{"formula": "tetragonal GdTlIn₈Se₆", "sg": "I4/m, tetragonal", "xc": "PBE+U", "magnetic moment per atom [Bohr magnetons per atom]": 0.44}
{"formula": "monoclinic RuMn₃O₈", "sg": "Pm, monoclinic", "case": "+1.6% [100] uniaxial strain, lateral dimensions fixed", "xc": "GGA-PBE", "remark": "not the ground state; doubtful", "magnetic moment per atom [Bohr magnetons per atom]": 0.58}
{"formula": "monoclinic ZrO2", "sg": "P21/c", "case": "+2% uniaxial strain along [001]", "xc": "HSE06@PBE", "calculated bandgap [eV]": 5.63, "measured": "unstrained ZrO2 (P21/c): band gap 5.5 eV"}
{"formula": "Ge5SiN8", "sg": "F-43m", "xc": "GLLB-SC", "CBM effective mass [m_0]": 0.42}
{"formula": "monoclinic Ru₂CoNiSi₈", "sg": "Cm, monoclinic", "case": "uniaxial strain ε = -1% along [010]", "xc": "GGA-PBEsol", "average volume per atom [Å³ per atom]": 13.5}
{"formula": "tetragonal Ta₃Ti₂C₅", "sg": "I4/mmm, tetragonal", "xc": "r2SCAN meta-GGA", "unit-cell edge length a [Å]": 3.131, "cell length c [Å]": 22.05, "ρ_calc [g/cm³]": 10.73, "mean nearest-neighbour distance [Å]": 2.163}
{"formula": "PtPdNiSi6", "sg": "Imm2", "xc": "PET-OMat-S (machine-learned potential)", "GH [GPa]": 13.85, "E_VRH [GPa]": 40.19, "νH": 0.451, "aggregate compressional wave velocity VP [km/s]": 4.926, "vt (polycrystal) [km/s]": 1.477, "Debye temperature (elastic) [K]": 201.6}
{"formula": "orthorhombic RbAl₃C₅", "sg": "Amm2, orthorhombic", "xc": "GGA-PBE", "average volume per atom [Å³ per atom]": 22.0}
{"formula": "ScAlN2", "sg": "R-3m", "case": "+1% uniaxial strain along [11-20]", "xc": "r2SCAN meta-GGA", "lowest q = 0 optical phonon frequency ν_opt (minus sign if imaginary) [cm⁻¹]": 213.1}
{"formula": "LiNbO3-type MgSnO₃", "case": "uniaxial strain ε = -3% along [0001]", "xc": "PBE0@PBE", "calculated smallest valence-to-conduction band gap at the same k-point [eV]": 4.827}
{"formula": "Li4ClI3", "sg": "P3m1", "xc": "DFT-LDA", "remark": "without LO-TO splitting", "highest phonon wavenumber at q = 0 (without LO–TO splitting) [cm⁻¹]": 383}
{"formula": "rhombohedral In₂SbCl", "sg": "R3̄m, rhombohedral", "case": "at p = 2 GPa", "xc": "GGA-PBE", "electronic DOS in a window of about ±0.2 eV centered on the Fermi energy [states/eV per atom]": 0.482}
{"formula": "trigonal Ta₃Hf₃C₂N", "sg": "P3, trigonal", "xc": "r2SCAN meta-GGA", "ΔHf [eV per atom]": -0.85}
{"formula": "tetragonal As₄Ga₃AlN₈", "sg": "P4̄, tetragonal", "xc": "GGA-PBE", "ρ_calc [g/cm³]": 5.216, "mean nearest-neighbour distance [Å]": 1.928, "unit-cell edge length a [Å]": 4.388, "cell length c [Å]": 10.71, "As-site bond length averaged over the 4 nearest neighbours [Å]": 2.193}
{"formula": "Pb4SiC3", "sg": "P3m1", "case": "at 6 GPa", "xc": "rev-vdW-DF2", "(V − V0)/V0 [%]": -9.485}
{"formula": "trigonal InGaPAs", "sg": "P3m1, trigonal", "case": "biaxial ε∥ = -0.5%, (112̄0) plane", "xc": "GGA-PBEsol", "E(ε) − E(0) [meV per atom]": 0.552, "average in-plane normal stress (+ tensile, − compressive) [GPa]": -0.683}